crystal	symmetry	case	theory	remark	result	measured
YNb2Al4	I4/mmm	-	HSE06 hybrid DFT	-	formation energy -0.52 eV atom⁻¹	-
TiReFe4	F-43m	-	DFT (PBEsol)	-	density of states N(E) averaged over approximately EF ± 0.2 eV 1.436 states/eV per atom; spin polarization near the Fermi level 12.29 %; highest spin magnetic moment among all atomic sites 1.111 μ_B	-
NaLi2AcP2	P-3m1	-1.6% uniaxial strain along [0001]	HSE06 hybrid DFT	-	calculated Eg 1.48 eV	-
rock-salt lanthanum monosulfide	Fm-3m	-	vdW-DF3-opt1	-	c44 22.19 GPa; Poisson's ratio (Hill) 0.296; longitudinal sound speed in the polycrystalline material 5.043 km/s; aggregate shear-wave velocity VS 2.717 km/s; Debye characteristic temperature from elastic data 309.9 K	Debye temperature 276 K (calorimetric, low-temperature specific heat)
Si2GeC3	Cm	-	DFT (PBEsol)	doubtful	me* 0.40 m_0	-
silicon disulfide	Pa-3	-	PET-OMat-S+D3(BJ) (machine-learned potential)	-	atomic volume 15.3 Å3/atom	SiS2 (I-42d): volume 21.34 Å³/atom (diffraction)
SrMoF6	R-3	-	CHGNet 0.3.0 (machine-learned potential)	-	c44 18.66 GPa; Poisson's ratio (Hill) 0.275; longitudinal sound speed in the polycrystalline material 3.062 km/s; aggregate shear-wave velocity VS 1.706 km/s; Debye characteristic temperature from elastic data 205.6 K	-
Cd5ZnS3Se3	P3m1	-2.25% biaxial strain in the (10-10) plane, other dimensions held	Stillinger-Weber (force field)	-	strain energy 12.16 meV per atom; average in-plane normal stress (+ tensile, − compressive) -3.551 GPa	-
Sc4Hf2TlIn	P4/mmm	-0.75% biaxial strain in the (001) plane	HSE12s	-	density of states N(E) averaged over approximately EF ± 0.4 eV 0.813 states/eV per atom; strain energy 0.623 meV per atom; average in-plane normal stress (+ tensile, − compressive) -0.453 GPa	-
RuPd2Au6	Immm	-	AM05	-	spin polarization near the Fermi level -55.71 %	-
UAu2Si2	I4/mmm	-	r2SCAN meta-GGA	-	density of states N(E) averaged over approximately EF ± 0.4 eV 0.542 states/eV per atom; highest spin magnetic moment among all atomic sites 2.607 μ_B	ordered moment 0.9 μB (tetragonal ThCr2Si2 type, single crystal, for U, 2 K, single-crystal neutron diffraction with bulk magnetization)
CaZn	Pm-3m	-	HSE06 hybrid DFT	-	density of states N(E) averaged over approximately EF ± 0.2 eV 0.475 states/eV per atom; mean Fermi speed 9.622 10⁵ m/s	-
CGa4Cl6O	R3m	-	SevenNet-l3i5+D3(BJ) (machine-learned potential)	-	lowest q = 0 optical phonon frequency ν_opt (minus sign if imaginary) -74.07 1/cm	-
Rb2CdGeSe4	I-4	-	PET-MAD-S 1.6 (machine-learned potential)	without LO-TO splitting	top zone-centre optical mode 265 1/cm	-
BaCaHf2O6	Pmm2	-	DFT-LDA	doubtful: it includes the strain energy of another functional's geometry	formation energy -3.64 eV atom⁻¹	-
NdGa2Sb	P4/mmm	-	r2SCAN meta-GGA	-	formation energy -0.56 eV atom⁻¹	-